First-principles data

RhPt8Pd2 [C2/m], (100) surface, 13.6 Å film by hybrid DFT (HSE06) => DOS near E_F (about ±0.2 eV) 1.057 states/eV per atom
ordered In0.75Ga0.25P0.25As0.75 [#156], silicon substituting for arsenic (SiAs) (next to 3 Ga and 1 In), 1-in-12 replacement by MS0 (remark: doubtful: it includes the strain energy of another functional's geometry) => substitution energy 1.5 eV
Y8PtSe3S4 [#166], neutral sulfur-on-selenium antisite defect (SSe), simulation box of 32 atoms by DFT (LDA) => DOS near E_F (about ±0.4 eV) 0.476 states/eV per atom
Rh4PtGa5 intermetallic [#123] by GAM (remark: doubtful: it includes the strain energy of another functional's geometry) => ΔE_f -0.9 eV/atom
gallium germanide Ga5Ge [#65] by DFT (r2SCAN) => atomic volume 18 Å³ per atom
barium hafnium niobium oxide Ba2HfNbO6 [#225] by hybrid DFT (HSE06) (remark: doubtful: it includes the strain energy of another functional's geometry) => ΔE_f -3.2 eV/atom
manganese germanide Mn5Ge3 [#229] by optB86b-vdW+SOC => total magnetic moment per atom 0.6 μB/atom; vs experiment: Mn5Ge3 (P63/mcm): net moment 1.62 μB/atom (on a bulk sample)
Pt3Ni5 [P4/mmm], (110) surface, 7.5 Å film by DFT (r2SCAN) (remark: doubtful) => work function 5.1 eV
ordered ZrW0.5Mo1.5 [#166] by HISS => DOS near E_F (about ±0.4 eV) 0.388 states/eV per atom
Ta2TiO6 [P42/mnm], (001) surface, 4.4 Å film by r2SCAN+rVV10 => total magnetic moment per atom 0.0 μB/atom
Ca2RuIrSn4 intermetallic [#38], copper substituting for iridium (CuIr), 1-in-4 replacement by r2SCAN+rVV10 => DOS near E_F (about ±0.4 eV) 0.422 states/eV per atom
Mo2PtPd6 intermetallic [#12], (100)-oriented surface, d_slab = 11.0 Å by TM (remark: doubtful: it includes the strain energy of another functional's geometry) => surface energy σ 2.3 J m-2
GeBiSbTe4 [#12] by DFT (LDA) (remark: doubtful: it includes the strain energy of another functional's geometry) => ΔE_f -0.1 eV/atom
(100)-oriented matlockite-type BaFI surface [#129], d_slab = 11.5 Å by HSE06@PBE => CBM depth below vacuum 1.3 eV
strontium copper oxide SrCu3O4 [#223], gallium substituting for copper (GaCu), 1-in-12 replacement by MACE-MPA-0 (machine-learned potential) => substitution energy -1.9 eV
Zr6NO [#148], sulfur substituting for nitrogen (SN), 1-in-4 replacement by HSEsol => DOS near E_F (about ±0.4 eV) 0.385 states/eV per atom
ScHf4In5 intermetallic [#123], neutral hafnium-on-indium antisite defect (HfIn) (site 3 of 3), supercell size: 40 atoms, reference: pure elements by DFT-PBEsol => defect formation energy 0.3 eV
ordered In0.125Ga0.875Se0.625S0.375 [#156], neutral gallium interstitial (Ga_i), supercell size: 48 atoms, reference: pure elements by SCAN+rVV10 (remark: doubtful: it includes the strain energy of another functional's geometry) => defect formation energy 2.2 eV
lanthanum manganese ruthenium phosphide LaMnRuP2 [#119], (100)-oriented surface, d_slab = 4.0 Å by hybrid DFT (HSE06) => DOS near E_F (about ±0.2 eV) 0.139 states/eV per atom, spin polarization ratio near the Fermi energy 62.18 %, maximum local spin moment 3.202 Bohr magnetons
MnCoPt2Ni2 intermetallic [#10], (001)-oriented surface, d_slab = 6.3 Å by DFT (r2SCAN) => work function 4.9 eV
infinite-layer BaCuO2, fluorine substituting for oxygen (FO), 1-in-16 replacement by DFT (r2SCAN) => DOS near E_F (about ±0.4 eV) 0.176 states/eV per atom
(101)-oriented scheelite-type ScVO4 surface [#88], d_slab = 8.8 Å by DFT-PBEsol => E_vac − E_VBM 6.5 eV
indium sulfide In5S7 [#12], tellurium substituting for sulfur (TeS) (site 3 of 4), 1-in-21 replacement by DFT (r2SCAN) => length of lattice vector a 12.72 Å, b-axis length 3.819 Å, unit-cell edge length c 11.61 Å, average nearest-neighbor distance at the 4-coordinate dopant site 2.950 Å, relative change in mean atomic volume 1.742 %
CuI2Cl [#11] by DFT-PBEsol => calculated band gap 0.6 eV